Simulation summary

Crystal & Symmetry & Theory & Remark & Result & experiment \\
\hline
Li$_2$SrBi$_2$ & P4/nmm & r2SCAN+rVV10 & - & transparency bandwidth above the lowest plasmon energy 0.15 eV; width of the photon-energy interval showing hyperbolic behaviour 1.56 eV; chroma in the L*a*b* color space 27; L* value 57; colour coordinate a* 24; b* -13 & - \\
YAl$_2$AsSe$_6$ & Pm & r2SCAN+rVV10 & - & ρ 4.36 g/cc; cohesive energy of the solid 4.15 eV per atom & - \\
La$_2$Pd$_2$I & C2/m & r²SCAN & - & magnetic moment 0.00 μ_B/atom & - \\
La2Rh2Cd & P4/mbm & r2SCAN+rVV10 & - & magnetic moment 0.00 μ_B/atom & - \\
Nb3Te4 & P63/m & a learned potential, at 300 K with vibrations, on a structure that the potential relaxed and DFT didn't & - & finite-temperature volume V at 300 K (MLIP, vibrations included) 25.69 A^3/atom & volume 25.69 Å³/atom (diffraction) \\
MoO$_3$ (molybdic anhydride) & Cm & r2SCAN+D4 & or more & electron effective mass in the heaviest direction 50 m_e; highest hole effective mass in any crystal direction 50 m_e & - \\
matlockite-type barium hydride chloride & - & vdW-DF-cx & - & ρ 4.29 g/cc; formation energy ΔE$_{cp}$ relative to the most competing phases -41 meV/atom & density 4.08 g/cm³ (PbClF type, 298 K) \\
Na2Mg4Hg4Cd & Ibam & r²SCAN & - & ρ 7.01 g/cc; formation energy ΔE$_{cp}$ relative to the most competing phases 41 meV/atom; cohesive energy of the solid 1.27 eV per atom; DOS at E$_F$ 0.39 per eV per atom & - \\
LiBa(CO$_3$)F & P-6 & r2SCAN+rVV10 & - & magnetic moment 0.00 μ_B/atom & - \\
GeCl$_4$ (tetrachlorogermane) & I-43m & r2SCAN+rVV10 & - & highest Γ-point phonon frequency without LO–TO splitting 438 cm⁻¹; Raman shift of the strongest line from 120 to 400 cm⁻¹ 388 cm⁻¹; Raman efficiency of the most intense line between 120 and 400 cm⁻¹ 211.1 10⁻⁹ per cm and steradian; total Raman dS/dΩ (non-LO modes, 120–400 cm⁻¹) 410.3 10⁻⁹ per cm and steradian; Raman area ratio A$_{peak}$/A$_{total}$ (strongest peak within 120–400 cm⁻¹ over full spectrum) 46 % & - \\
Lu$_3$MgPd$_4$ & Im-3m & r²SCAN & - & magnetic moment 0.00 μ_B/atom & - \\
NbO(PO$_4$) (niobium oxide phosphate) & P4$_2$/mbc & r²SCAN & without LO-TO splitting & highest optical phonon frequency at Γ 1230 cm⁻¹ & - \\
SrCu$_3$O$_4$ & Pmmm & rev-vdW-DF2 & - & magnetic moment 0.00 μ_B/atom & - \\
Y$_2$Sc$_3$Pt$_2$ & C2/c & r²SCAN & - & calculated E$_{gap}$ 0.00 eV & - \\
PtIn2 & Fm-3m & isotropic Eliashberg theory in PBEsol & - & isotropic Migdal–Eliashberg critical temperature 0.0 K & - \\
Nb2CN & R-3m & r²SCAN & - & magnetic moment 0.00 μ_B/atom & - \\
PbS (lead monosulfide) & Cmcm & r2SCAN+rVV10 & - & conduction-band density of states effective mass 0.95 m_e; m*$_e$ along the lightest axis 0.09 m_e; electron effective mass in the heaviest direction 3.20 m_e; interband spacing to the next-higher band at the electron band edge 3.35 eV; hole density-of-states effective mass 0.61 m_e; smallest principal effective mass of holes 0.18 m_e & PbS (Fm-3m): hole mass 0.1 m_e; PbS (halite, Fm-3m): electron mass 0.16 m_e \\
Cs$_2$LiVO$_4$ & Pmn2$_1$ & r2SCAN+rVV10 & - & magnetic moment 0.00 μ_B/atom & - \\
B1 Cu1 Li2 & P-3m1, #164 & GGA-PBE & - & magnetic moment 0.00 μ_B/atom & - \\
Li$_2$Si$_4$O$_9$ (lithium tetrasilicate) & R-3 & r2SCAN+rVV10 & - & volume per atom 13.7 A^3/atom & - \\
Th$_2$Sb$_2$AsS & P4/nmm & r2SCAN+rVV10 & - & volume per atom 25.7 A^3/atom & - \\
Li$_4$FeSb$_2$ & P4/nmm & r²SCAN & - & E$_{form}$ -0.49 eV per atom & - \\
Lu$_2$ScSe$_4$ & Cmmm & r2SCAN+rVV10, for the best-conducting or the mean polarisation & - & ħω_p of the lowest plasmon (most conductive polarisation or polarisation average) 1.41 eV & - \\
TlSe (thallium monoselenide) & Fm-3m & r²SCAN & - & transparency bandwidth above the lowest plasmon energy 0.00 eV; width of the photon-energy interval showing hyperbolic behaviour 0.00 eV; chroma in the L*a*b* color space 9; L* value 83; colour coordinate a* -8; b* 4 & - \\